1. BaPt (R-3m, #166): r2SCAN+rVV10 theoretical energy gap 0.0 eV
2. Zn3Ta2O8 (C2/c, #15): HSE06 theoretical energy gap 5.4 eV [lab value: band gap 4.5 eV (powder, UV-Vis diffuse reflectance)]
3. CuMg2InSe4 (Cm, #8): HSE06 theoretical energy gap 1.0 eV
4. Cu2CdSiTe3Se (Cm, #8): r2SCAN+rVV10 theoretical energy gap 0.7 eV
5. wurtzite LiBr (P63mc, #186): HSE06 theoretical energy gap 6.1 eV [lab value: LiBr (NaCl structure, Fm-3m): band gap 7.95 eV]
6. Sr2Zr7O16 (R-3, #148): HSE06 theoretical energy gap 5.7 eV
7. AlGeO3 (P-31m, #162): HSE06 theoretical energy gap 5.0 eV
8. CsPrZnTe3 (Cmcm, #63): r2SCAN+rVV10 (remark: 4f levels left out) theoretical energy gap 1.6 eV [lab value: band gap 2.12 eV (orthorhombic, approximate)]
9. BaMgP2O7 (P21/c, #14): HSE06 theoretical energy gap 7.3 eV
10. Sn2Ta2O7 (Fd-3m): HSE06 theoretical energy gap 2.3 eV
11. ordered Mg0.75Hg0.25Te (I-42m, #121): DD-r2SCANH with spin-orbit coupling theoretical energy gap 2.5 eV
12. ordered MgSe0.8S0.2 (Cmc21, #36): HSEsol theoretical energy gap 3.6 eV
13. Ga2Si3O9 (P63/mcm, #193): r2SCAN theoretical energy gap 2.8 eV
14. NbAu3 (Pmmn, #59): r2SCAN theoretical energy gap 0.0 eV
15. La2O2Te (I4/mmm, #139): DD-r2SCANH with spin-orbit coupling theoretical energy gap 3.1 eV
16. HgCd4Te5 (R3m): G0W0 with spin-orbit coupling theoretical energy gap 0.9 eV [lab value: HgCd4Te5 (alloy, F-43m): band gap 1.05 eV (300 K, optical transmission)]